First-principles data

PET-MAD-S 1.6 (machine-learned potential) predicts that BaSrIn [F-43m] has a lowest optical phonon frequency at Γ (imaginary shown as negative) of 87.50 cm-1.
r²SCAN gives AlB2-type chromium diboride a lattice parameter a of 2.981 Å, a unit cell dimension c of 3.056 Å, a theoretical density of 5.198 g/cm^3 and a ⟨dNN⟩ of 1.914 Å. Experiment gives it a = 2.97, c = 3.07 Å (hexagonal) and a density of 5.22 g/cm³ (pycnometry).
LMBJ predicts that BP [P-6m2] (-3% uniaxial strain along [1-100], other dimensions held) has a theoretical lowest direct bandgap of 1.101 eV. Experiment gives BP (F-43m) a smallest direct gap of 4.25 eV (film, photo- and electroreflectance).
GGA-PBEsol gives ScInF4 [C2/c, #15] a lowest optical phonon frequency at Γ (imaginary shown as negative) of 37.98 cm-1, a mean clamped-ion dielectric constant of 3.341 and a directionally averaged long-wavelength refractive index of 1.828.
EV93 predicts that Na3H2At [I4/mmm, #139] has a mean clamped-ion dielectric constant of 3.386, a directionally averaged long-wavelength refractive index of 1.840 and a ne − no of -0.009.
PET-OMAD-S (machine-learned potential) gives ordered AlP0.25As0.75 [Amm2, #38] (at 2 GPa) an average κL at room temperature of 41.19 W/(m K) and a direction-averaged lattice contribution to the thermal conductivity at room temperature with every element isotopically pure of 41.19 W/(m K).
TASK predicts that disilicon hexabromide [R-3, #148] (at 4 GPa) has a theoretical electronic band gap of 5.31 eV.
HSE03 gives YMg2Si2 [C2/m, #12] a mean density of states in a window of roughly ±0.2 eV centred on EF of 0.356 states/eV per atom.
GGA-PBEsol predicts that Sn3SSeTe [Cm, #8] has a volume of 26.8 Å³ per atom.
DFT-LDA gives ordered Na3AlAs1.5P0.5 [Cm, #8] a theoretical lowest direct bandgap of 1.312 eV.
r²SCAN gives AlBN2 [P3m1, #156] ((0001) biaxial strain, ε∥ = +1%, ε⊥ = 0) a ⟨dNN⟩ of 1.649 Å, a shortest Al nearest-neighbour distance of 1.807 Å and a maximum first-shell bond length around aluminum of 1.889 Å.
rVV10 gives CaClI [C2/m, #12] a theoretical lowest direct bandgap of 3.893 eV.
SevenNet-l3i5 (machine-learned potential) predicts that stannite Cu2ZnGeSe4 [I-42m] has a volume of 22.5 Å³ per atom. In the lab, it shows a volume of 21.73 Å³/atom (diffraction).
vdW-DF-cx predicts that CuAu-ordered copper aluminum selenide (+1.6% [110] uniaxial strain) has a uniaxial stress (tension positive) of 0.570 GPa.
GGA-PBEsol predicts that Ti4SnC2Se [P-6m2, #187] has a volume of 13.8 Å³ per atom.
PBEsol+DMFT gives WC-type niobium(III) nitride [P-6m2, #187] a max. long-lived d moment (PM state) of 0.000 μB, a largest instantaneous d-electron local moment of 1.566 μB and a quasiparticle mass renormalisation of 1.072.